Crystal; Space group; System; measured; Method; Remark; Result
Sr3SiO5; P4/ncc, No. 130; -; volume = 14.32 Å³/atom (diffraction); DFT (r2SCAN); -; atomic volume 14.5 Å^3/atom
Mg2SeS; Pmc2_1, No. 26; -; -; DFT (r2SCAN); -; atomic volume 24.3 Å^3/atom
AlB2-type MnB2; -; -; formation enthalpy = -94.2 kJ/mol (298 K); r²SCAN+rVV10; -; formation energy -0.35 eV per atom
KCu2AsS4; I-42m; -; -; r²SCAN+rVV10; -; magnetization M 0.00 Bohr magnetons per atom
Re2MoTi; Fm-3m, No. 225; -; -; DFT (r2SCAN); -; bulk modulus K 291 GPa
Ni12Zn6GdKO32; Cm, No. 8; -; -; r²SCAN+U; -; calculated bandgap 0.93 eV
SbTe5; C222_1, No. 20; -; -; r²SCAN+D4; -; magnetization M 0.00 Bohr magnetons per atom
Ba9Na14K4O18; C2/m, No. 12; -; -; r²SCAN with spin-orbit coupling; -; "spin splitting at the top of the valence band with the r2SCAN meta-GGA 0.000 meV; r2SCAN k-linear spin-splitting coefficient at the VBM 0.00 eV Å; Rashba character of the spin texture around the valence band maximum in r²SCAN 0.00 %; r2SCAN spin splitting at the conduction band minimum 0.000 meV; coefficient of the k-linear term in the conduction-band-edge spin splitting calculated with r2SCAN 0.00 eV Å"
TaCa2Na3O6; Fddd, No. 70; -; -; DFT (r2SCAN); -; magnetization M 0.00 Bohr magnetons per atom
AlZn3CuPt9Ni2; Pmmm, No. 47; (101) facet; -; RPBE; -; DFT-RPBE adsorption energy Ead of molecularly adsorbed H2O -0.26 eV
SrTeO3; P2_1/c, No. 14; -; -; DFT (r2SCAN); -; "self-trapped hole (STH) level above Ev 1.76 eV; self-trapped hole (STH) binding energy 0.63 eV"
Cd7Sb2Te4; P4_2/nmc, No. 137; -; -; r²SCAN+rVV10; -; formation energy -0.33 eV per atom
AuLa2NaO6; P2_1/c, No. 14; -; -; HSEsol; -; calculated bandgap 3.72 eV
Mo2CrGaO8; Cmm2, No. 35; -; -; r²SCAN+U; -; "shear modulus μ 114 GPa; modulus of elasticity 294 GPa"
CaGeN2; I-42d; -; -; DFT (r2SCAN); -; "density ρ 4.45 g cm⁻³; energy above the lowest-energy combination of other phases 7 meV per atom; cohesive energy 4.68 eV per atom"
LiHf3NiPt2AlSn2; Imm2; neutral Ni vacancy; -; DFT (PBEsol); -; vacancy-induced Δμ_tot 0.00 μB
Al2Au4Co2Si; I4/mmm, No. 139; -; -; DFT (r2SCAN); -; calculated bandgap 0.00 eV
Nb4Ag3O12; R-3, No. 148; -; -; DFT (r2SCAN); -; magnetization M 0.05 Bohr magnetons per atom
In2RbCsSb2Te2; P-1, No. 2; -; -; r²SCAN+rVV10; -; bulk modulus K 17 GPa
CoPd5Te4; C2; -; -; DFT (PBEsol); -; "density ρ 9.13 g cm⁻³; energy above the lowest-energy combination of other phases 49 meV per atom; density of states at the Fermi energy 0.46 per eV per atom"
TiCaN2; P4/nmm, No. 129; -; -; DFT (r2SCAN); -; "density ρ 3.58 g cm⁻³; energy above the lowest-energy combination of other phases -92 meV per atom; cohesive energy 5.73 eV per atom"
FeNbSb; F-43m, No. 216; (110) facet, spin-restricted; -; DFT (r2SCAN); -; workfunction 4.12 eV
ZnThSi2; P-3m1, No. 164; (0001) facet; -; DFT (r2SCAN); on (0001), next to Si and Zn; "dissociative adsorption barrier of gas-phase H2 (r2SCAN) 0.97 eV; H2 dissociation TS energy (r2SCAN) 0.97 eV; r2SCAN energy of H2 fragments coadsorbed on neighboring sites 0.66 eV"
PdY2; Pnma, No. 62; (001) facet; -; DFT (PBEsol); -; workfunction 2.86 eV
Zn2CuCa2SrSi3; Cmcm, No. 63; (101) facet; -; DFT (LDA); -; γ_surf 1.15 J/m²
CuMgLu; P-62m, No. 189; -; -; DFT (r2SCAN); -; bulk modulus K 69 GPa
NbRuO4; Pbcn, No. 60; -; -; DFT (r2SCAN); -; formation energy -2.08 eV per atom
AlFe5Zr3; C2/m, No. 12; -; -; DFT (r2SCAN); -; formation energy -0.25 eV per atom
Ga2Fe; P4/mmm, No. 123; (100) facet, slab: large; -; DFT (r2SCAN); -; "r2SCAN-calculated carbon adsorption energy ΔE_C 2.64 eV; r2SCAN-calculated oxygen adsorption energy ΔE_O -0.69 eV; r²SCAN adsorption energy difference ΔE_C* − ΔE_O* 3.33 eV"
ZrHf2O5Se; P2_1/c, No. 14; -; -; r²SCAN+rVV10; -; calculated bandgap 1.91 eV
Hf3BaN4; R-3m, No. 166; (0001) facet; -; DFT (r2SCAN); -; workfunction 2.83 eV
Ba2ZrTiO6; Fm-3m; -; -; hybrid DFT (HSE06); -; magnetization M 0.00 Bohr magnetons per atom